Computed values

Crystal & Space group & Method & Remark & Result & expt. \\
\hline
Rb$_4$Ge(P$_2$Se$_6$)$_2$ & Pca2$_1$ & RPBE & it relaxed far from the starting structure & unit-cell edge length a 15.551 Å; unit-cell parameter b 8.196 Å; cell parameter along the c axis 25.744 Å & a = 14.188, b = 7.357, c = 24.291 Å (293 K, diffraction, on the paper's own axes) \\
P2Se5 & P21/c & revTPSS & - & unit-cell edge length a 7.037 Å; unit-cell parameter b 21.009 Å; cell parameter along the c axis 5.822 Å; ∠(a, c) 113.59 ° & - \\
Heusler Ni$_2$NbGa & - & r2SCAN & - & unit-cell edge length a 5.934 Å & a = 5.958 Å (Cu2MnAl type) \\
zinc-blende GaSb & F-43m & PBE & - & unit-cell edge length a 6.213 Å & a = 6.095 Å (sphalerite, 298 K) \\